First-principles data

Q: What does HSE06 give for the Bi₃AsSe₃(010) surface (space group P2₁/m) (4.2 Å thick film)?
A: The calculated energy gap is 1.31 eV.

Q: What does v2-sregTM give for ordered Ba₁.₅Ca₀.₅SnSb₂ (space group C2)?
A: The calculated energy gap is 0.00 eV.

Task: estimate the PBEsol result for the YbB₁₂(001) surface (space group Fm-3m) (11.2 Å thick film).
Answer: calculated energy gap 0.00 eV
Experimentally, bulk YbB12 (cubic UB12-type, Fm-3m) has a band gap of 0.01 eV (high-resolution photoemission spectroscopy).

Task: estimate the HSE06 result for the (11-20) surface of MgPbS2 (space group R-3m) (9.7 Å film).
Answer: calculated energy gap 1.32 eV

Task: estimate the HSE06 result for the Ba₆PdAg₅(100) surface (space group Cmmm) (8.4 Å thick film).
Answer: calculated energy gap 0.00 eV

Q: What does r²SCAN+SOC give for the Nb₆PtGa(100) surface (space group I4/mmm) (11.9 Å thick film)?
A: The calculated energy gap is 0.00 eV.

Q: What does r²SCAN give for the Co₂Pt(100) surface (space group C2/m) (3.9 Å thick film)?
A: The calculated energy gap is 0.00 eV.

Task: estimate the r²SCAN result for the ordered RuGe₀.₂Si₀.₈(110) surface (space group P4/mmm) (4.1 Å thick film).
Answer: calculated energy gap 0.00 eV

Task: estimate the HSE06 result for Ru2NiCuAl4 (space group I4mm).
Answer: calculated energy gap 0.00 eV

Task: estimate the HSE06 result for the CaPd₄Bi₂(100) surface (space group P4₂/mnm) (8.0 Å thick film).
Answer: calculated energy gap 0.00 eV

Q: What does HSE06 give for the (010) surface of Pb5S2SeTe2 (space group Imm2) (12.4 Å film)?
A: The calculated energy gap is 1.62 eV.

Q: What does PBEsol give for the V₈Mo₄Cr(001) surface (space group C2/m) (9.1 Å thick film)?
A: The calculated energy gap is 0.00 eV.